Simulation summary

We ran optB86b-vdW on Co2PtAl3 (P4/mmm) (remark: doubtful: it includes the strain energy of another functional's geometry) and found that its heat of formation is -0.7 eV/atom. We ran DFT (PBEsol) on a neutral In interstitial (In$_{\mathrm{i}}$) in Sr-In compound Sr$_2$In (P31m) (Sr-rich limit, 27-atom supercell) and found that its ΔE$_f$ is 0.1 eV. We ran DFT (PBEsol) on a (10$\bar{1}$0)-oriented surface of tantalum manganese germanide (TaMnGe) (P$\bar{6}$2m) (22.2 Å thin film) and found that its surface energy σ is 2.7 J/m^2. We ran PET-OMat-S (machine-learned potential) on Nb4VMo3Cr16 (P-43m) and found that its heat of formation is 0.0 eV/atom. We ran PBEsol+DMFT on Ni7As2Te (I4/mmm) and found that its largest long-lived d-shell local moment in the paramagnetic state is 0.084 Bohr magnetons and its maximum short-time (τ = 0) d-shell moment is 0.995 Bohr magnetons. When a neutral Te monovacancy (VTe) (next to 2 Cd and 2 Mg) in magnesium cadmium mercury telluride (MgCd$_2$HgTe$_4$) (Amm2) (32-atom supercell, referenced to the pure elements) is calculated with r2SCAN meta-GGA, the ΔE$_f$ is 3.2 eV. We ran r2SCAN+SOC on the Mg-Hf-Pd compound MgHf$_2$Pd$_9$ (P4/mmm) and found that its density of states N(E) averaged over approximately E$_F$ ± 0.4 eV is 0.487 states/eV per atom. We ran rVV10 on a neutral W monovacancy (v$_{\mathrm{W}}$) (site 1 of 2) in tungsten molybdenum vanadium telluride (W$_2$MoVTe$_8$) (P3m1) (supercell size: 36 atoms) (remark: doubtful: the moment doesn't fit the electron count, so bands are partly filled on this k-mesh) and found that its net μ$_{spin}$ per cell is 2.749 Bohr magnetons and its highest spin magnetic moment among all atomic sites is 1.004 Bohr magnetons. We ran r2SCAN meta-GGA on a neutral Nb vacancy in Nb2Pd9Zn (P4/mmm) (24-atom cell, from the pure elements) and found that its ΔE$_f$ is 2.7 eV. We ran WC on Hf substituting for Mg in ilmenite-type MgGeO3 (R-3) (1 in 8) and found that its calculated largest eigenvalue gap in the neighborhood of the Fermi level is 2.503 eV and its calculated E$_{LUMO}$ − E$_{HOMO}$ is 1.330 eV. Experimentally, undoped MgGeO3 (Pbca) has an optical gap of 5.68 eV (polycrystal, 295 K, diffuse reflectance). We ran HSE06 hybrid DFT on a neutral P vacancy in In4Al2P3As3 (R3) (24-atom cell, from the pure elements) (remark: doubtful: it includes the strain energy of another functional's geometry) and found that its ΔE$_f$ is 3.5 eV. We ran DFT (PBEsol) on the (100) surface of FeRhPd (P4/nmm) (4.0 Å film) and found that its work function φ is 4.5 eV.